In the lab, bulk SiC (β (cubic, diamond-type), F-43m) shows a band gap of 2.2 eV. Within HSE06+D3(BJ), the (110) surface of 3C-SiC (F-43m) (12.3 Å film, hydrogen-capped) is found to have a computed bandgap of 2.74 eV.
O<sub>6</sub>Si<sub>2</sub>Ti (C2, No. 5) was studied in PBEsol0, where its computed width of the largest electronic gap close to E<sub>F</sub> equals 6.858 eV and its computed ε(lowest unoccupied) − ε(highest occupied) equals 6.858 eV.
A neutral Sn-on-Si antisite (site 6 of 9) in SnSi9 (Cm) (30-atom cell) was studied in revTPSS, where its computed ε(lowest unoccupied) − ε(highest occupied) equals 0.000 eV.
Within DFT (PBE), CGe<sub>7</sub> (P-43m, No. 215) is found to have a DOS within ~0.4 eV of E<sub>F</sub> of 0.129 states/eV per atom, a Voigt–Reuss–Hill shear modulus of 48.07 GPa, a Hill-averaged Young's modulus of 118.0 GPa, a maximum zone-centre vibrational frequency of the computational cell of 469.5 cm^-1, an alloy formation energy referenced to the Fd-3m phases of carbon and germanium of 304.7 meV/atom and a Hill-averaged Poisson ratio of 0.227.
As measured, BiGdPt (F-43m) has an ordered moment of 7.6 μB (half-Heusler (MgAgAs type), for Gd, 0 K, neutron powder diffraction). half-Heusler BiGdPt was studied in r2SCAN meta-GGA, where its maximum site-projected spin moment equals 7.039 μ_B.
B<sub>3</sub>LiMg<sub>4</sub>N<sub>6</sub> (Im-3m, No. 229) was studied in r2SCAN meta-GGA, where its static dielectric constant equals 26.0.
Within DFT (PBEsol), AlGaInN<sub>3</sub> (Cm, No. 8) is found to have a shortest nearest-neighbor distance of 1.879 Å.
Within HSE06 hybrid DFT, the C<sub>N</sub> defect (next to 4 Si) in GeN<sub>8</sub>Si<sub>5</sub> (R-3m, No. 166) (1-in-16 replacement) (remark: doubtful: the moment doesn't fit the electron count, so bands are partly filled on this k-mesh) is found to have a computed width of the largest electronic gap close to E<sub>F</sub> of 1.776 eV, a computed ε(lowest unoccupied) − ε(highest occupied) of 0.000 eV, a net μ<sub>spin</sub> per cell of 0.778 μ_B and a maximum site-projected spin moment of 0.277 μ_B.
Within DFT-LDA, the neutral V<sub>In</sub> defect in Ag<sub>4</sub>InY (F-43m, No. 216) (24-atom supercell) (remark: doubtful) is found to have a DOS within ~0.4 eV of E<sub>F</sub> of 0.388 states/eV per atom.
In the lab, In2O3 (Ia-3) shows an electron affinity of 4.3 eV. Within HSE06@PBE, the (001) surface of In2O3 (C2/c) (10.6 Å film) is found to have a conduction band minimum below the vacuum level of 4.77 eV.
Within DFT (PBEsol), the neutral Al<sub>Ga</sub> defect (site 1 of 4) in AlGa<sub>4</sub>InN<sub>6</sub> (P3m1, No. 156) (36-atom supercell) is found to have a mean outward relaxation of the nearest neighbours around the defect of -0.047 Å and a displacement d<sub>max</sub> of the most displaced host atom of 0.051 Å.
Within DFT (PBEsol), a (010)-oriented NbP<sub>2</sub>Ta surface (Pmm2, No. 25) (8.3-Å-thick slab) is found to have a surface energy of 3.10 J/m².
BrCa<sub>2</sub>Sb (P-6m2, No. 187) was studied in DFT (PBEsol), where its volume per atom equals 36.6 Å³/atom.
GeN<sub>2</sub>OSi (P2<sub>1</sub>, No. 4) was studied in DFT (PBEsol), where its static dielectric constant equals 6.8.
The (111) face of cubic diamond (carbon) (film thickness: 10.3 Å, termination: H) was studied in DFT (PBE), where its z<sub>max</sub> − z<sub>min</sub> of the non-H nuclei in the slab equals 8.721 Å and its minimum pair distance r<sub>min</sub> (H atoms omitted) equals 1.537 Å.
Measurements on InP (P63mc) find a band gap of 1.42 eV (nanostructure, 300 K, photoluminescence). Within GLLB-SC, wurtzite indium monophosphide is found to have a computed bandgap of 1.25 eV.
Within PW91, a (110)-oriented CNTi<sub>2</sub> surface (P4/mmm, No. 123) (8.6-Å-thick slab) is found to have a work function Φ of 3.51 eV.
A sheet of Zr2Ti2Te3Se5 was studied in r2SCAN meta-GGA, where its work function Φ equals 5.14 eV.
The Tl<sub>Ge</sub> defect (site 1 of 2) in Ge<sub>2</sub>SbScTe<sub>5</sub> (P3m1, No. 156) (12.5% Tl-doped) was studied in rev-vdW-DF2, where its cell length a equals 4.225 Å, its c lattice constant equals 17.19 Å, its mean distance between the dopant and its 6 nearest neighbours equals 3.155 Å and its volume change per atom equals 1.262 %.
Within DFT (PBE), MgZnSe2 (P3m1) is found to have a static dielectric constant of 9.1.
Within r2SCAN meta-GGA, NbO<sub>4</sub>W (P-6m2, No. 187) (remark: doubtful) is found to have a DOS within ~0.4 eV of E<sub>F</sub> of 0.326 states/eV per atom.
Within PET-MAD-S 1.6 (machine-learned potential), CGeSi<sub>4</sub> (Cm, No. 8) is found to have a compression modulus of 109 GPa.
A neutral Ga vacancy (site 2 of 2) in In3Ga2AlAs6 (Cm) (36-atom cell, from the pure elements) was studied in DFT (PBE), where its formation energy equals 3.15 eV.
The (110) surface of SnPbS2 (P4/mmm) (8.7 Å film) was studied in r2SCAN meta-GGA, where its ionization potential (IP) equals 3.77 eV.
Within DFT (PBEsol), Al<sub>2</sub>N<sub>5</sub>Sc<sub>2</sub>Y (Immm, No. 71) is found to have an average distance d<sub>avg</sub> from Al to the 6 nearest atoms of 2.188 Å.
Within optB88-vdW, the Cr<sub>W</sub> defect in MoTe<sub>4</sub>W (Cm, No. 8) (1-in-6 replacement) is found to have a net μ<sub>spin</sub> per cell of 0.000 μ_B and a maximum site-projected spin moment of 1.148 μ_B.
Within r2SCAN meta-GGA, Rb4B4Se5S7 (P1) is found to have a formation energy per atom of -0.79 eV/atom.
Within GFN1-xTB (tight binding), Al<sub>4</sub>As<sub>3</sub>N (I-42m, No. 121) is found to have a volume per atom of 18.6 Å³/atom.
Within DFT (PBE), a (11-20)-oriented C<sub>2</sub>CrTi surface (R-3m, No. 166) (4.4-Å-thick slab) (remark: doubtful) is found to have a DOS within ~0.2 eV of E<sub>F</sub> of 0.553 states/eV per atom.
The Ga<sub>Mg</sub> defect in AlMg<sub>2</sub>Mn<sub>3</sub>Se<sub>8</sub> (R-3m, No. 166) (1-in-4 replacement) was studied in DFT (PBEsol), where its cell length a equals 7.529 Å, its c lattice constant equals 18.61 Å, its mean distance between the dopant and its 4 nearest neighbours equals 2.475 Å and its volume change per atom equals -0.584 %.
Within PBE+D3(BJ), a nanosheet of SeTeV (P-3m1, No. 164) (3 layers thick) is found to have a net magnetization of 0.31 μB/atom.
The (100) surface of LiSnSb (Cmc21) (8.5 Å film) was studied in DFT (PBEsol), where its computed bandgap equals 0.39 eV.